cubic Sc3CoN (Pm-3m, #221) / r2SCAN meta-GGA (remark: without LO-TO splitting) / ω_max(Γ): 458 cm^-1
tetragonal Al2CoTi (P4/mmm, #123) / PET-OMat-S (machine-learned potential) (remark: without LO-TO splitting) / ω_max(Γ): 339 cm^-1
trigonal MgBaO2 (P3121, #152) / HSE06 hybrid DFT (remark: without LO-TO splitting) / ω_max(Γ): 637 cm^-1
rhombohedral SrCO3 (R3m, #160), under uniaxial strain of +2% in the [1-100] direction / BEEF-vdW (remark: without LO-TO splitting) / ω_max(Γ): 1394 cm^-1; vs measured: unstrained SrCO3 (Pnma): highest zone-centre phonon 1546 cm⁻¹ (298 K, Raman spectroscopy)
Hf2GeTiO8 (Cmm2), on the lattice of Hf2ZrTiO8 / r2SCAN meta-GGA (remark: without LO-TO splitting) / ω_max(Γ): 736 cm^-1
trigonal PbSn3Cs4Sb4 (P3m1, #156), under biaxial strain of -2.4% in the (10-10) plane, other dimensions fixed / r2SCAN meta-GGA (remark: without LO-TO splitting) / ω_max(Γ): 166 cm^-1
orthorhombic MoV3 (Cmcm, #63) / DFT (PBEsol) (remark: without LO-TO splitting) / ω_max(Γ): 294 cm^-1
WGeSi (P-62m) / DFT (PBEsol) (remark: without LO-TO splitting) / ω_max(Γ): 400 cm^-1
BaIn2Ga2 (I4/mmm), +3.6% biaxial strain in the (110) plane / r2SCAN meta-GGA (remark: without LO-TO splitting) / ω_max(Γ): 179 cm^-1
Pb2ZnSnTe4 (R-3m), on the lattice of Pb2CdSnTe4 / MACE-MPA-0 (machine-learned potential) (remark: without LO-TO splitting) / ω_max(Γ): 128 cm^-1
PtBiS (P213) / PET-OMAD-S (machine-learned potential) (remark: without LO-TO splitting) / ω_max(Γ): 267 cm^-1
cubic FeLaCa2O6 (Fm-3m, #225) / r2SCAN meta-GGA (remark: not the ground state; without LO-TO splitting) / ω_max(Γ): 791 cm^-1
monoclinic ordered Ca2Se0.5S2.5 (Cm, #8) / DFT (PBEsol) (remark: without LO-TO splitting) / ω_max(Γ): 383 cm^-1
orthorhombic ZrBiCuS4 (Imma, #74), at a pressure of 1 GPa / SevenNet-0 (machine-learned potential) (remark: without LO-TO splitting) / ω_max(Γ): 323 cm^-1
tetragonal BiZn4CsAs2 (P4/mmm, #123), uniaxially strained by +2% along [001], zero transverse strain / HISS (remark: without LO-TO splitting) / ω_max(Γ): 223 cm^-1
Mg2HfZr3In6 (I4mm), at 3 GPa / DFT (PBEsol) (remark: without LO-TO splitting) / ω_max(Γ): 244 cm^-1
Ga3AlPAs3 (Pmm2), +1.5% uniaxial strain along [010], other dimensions held / DFT (PBEsol) (remark: without LO-TO splitting) / ω_max(Γ): 407 cm^-1
cubic Zr3HfO (Pm-3m, #221) / DFT (PBEsol) (remark: without LO-TO splitting) / ω_max(Γ): 476 cm^-1
tetragonal In4GeSb2S (I-42m, #121) / DFT (PBEsol) (remark: without LO-TO splitting) / ω_max(Γ): 212 cm^-1
orthorhombic InCaCl3 (Cmcm, #63) / MACE-MPA-0 (machine-learned potential) (remark: without LO-TO splitting) / ω_max(Γ): 221 cm^-1
hexagonal ZnCuNb (P-6m2, #187), with the lattice vectors of NbIrZn / HSE06 hybrid DFT (remark: without LO-TO splitting) / ω_max(Γ): 230 cm^-1
tetragonal SnInCu2Pd2 (I4mm, #107) / DFT (PBEsol) (remark: without LO-TO splitting) / ω_max(Γ): 212 cm^-1
Rh2O3(II)-type In2O3 / DFT (PBEsol) (remark: without LO-TO splitting) / ω_max(Γ): 598 cm^-1; vs measured: In2O3 (Ia-3): highest zone-centre phonon 636 cm⁻¹ (at 10 K, by Raman spectroscopy, on a single crystal)
rhombohedral CuScSe2 (R-3m, #166) / optPBE-vdW (remark: without LO-TO splitting) / ω_max(Γ): 306 cm^-1